{"formula": "triclinic CsRbHOCl", "sg": "#1", "case": "(001)-plane biaxial strain: +1.5%, cell clamped out of plane", "xc": "GAM", "remark": "without LO-TO splitting", "highest Γ-point phonon frequency [cm^-1]": 3862}
{"formula": "tetragonal TaPt", "sg": "#129", "xc": "DFT (r2SCAN)", "basal-plane ρλ [10⁻¹⁶ Ω m²]": 10.37, "product of resistivity and electron mean free path along the c direction [10⁻¹⁶ Ω m²]": 19.38, "relative total energy (P4/mmm phase taken as zero) [meV per atom]": 12.62}
{"formula": "CsCl-type RhGa", "experimental value": "volume = 13.55 Å³/atom (diffraction)", "xc": "r²SCAN+SOC", "mean atomic volume [Å³/atom]": 13.5}
{"formula": "ilmenite-type LiNbO3", "sg": "R-3", "case": "+2% biaxial strain in the (11-20) plane, other dimensions held", "experimental value": "unstrained LiNbO3 (R-3): highest zone-centre phonon = 738 cm⁻¹ (powder, Raman scattering)", "xc": "CHGNet 0.3.0 (machine-learned potential)", "remark": "without LO-TO splitting", "highest Γ-point phonon frequency [cm^-1]": 706}
{"formula": "LuCo2BGe", "sg": "I4mm", "xc": "DFT (r2SCAN)", "formation enthalpy [eV per atom]": -0.50}
{"formula": "orthorhombic Mn4Zn3GaGe4", "sg": "#38", "xc": "DFT (r2SCAN)", "magnetization M [μB per atom]": 0.83}
{"formula": "Sr2CuGe", "sg": "R3m", "xc": "DFT (r2SCAN)", "calculated density [g/cm^3]": 3.917, "avg. NN distance rNN [angstrom]": 2.855, "lattice parameter a [angstrom]": 4.322, "c-axis lattice parameter [angstrom]": 24.48, "mean distance d_avg of the 3 nearest atoms from the Cu site [angstrom]": 2.495}
{"formula": "orthorhombic La2InTe", "sg": "#63", "xc": "BEEF-vdW", "calculated band gap Eg [eV]": 0.00}
{"formula": "TlAlS2", "sg": "C2/c", "xc": "DFT (PBEsol)", "formation enthalpy [eV per atom]": -0.86}
{"formula": "K2ThPbSeS3", "sg": "Pm", "xc": "DFT (PBEsol)", "low-frequency dielectric constant": 17.1}
{"formula": "monoclinic FeC2N2Se2", "sg": "#12", "xc": "hybrid DFT (HSE06)", "remark": "not the ground state", "magnetization M [μB per atom]": 0.57}
{"formula": "orthorhombic HgAs2", "sg": "#69", "xc": "DFT (r2SCAN)", "lowest zone-centre optic mode frequency (negative when imaginary) [cm^-1]": -123.5}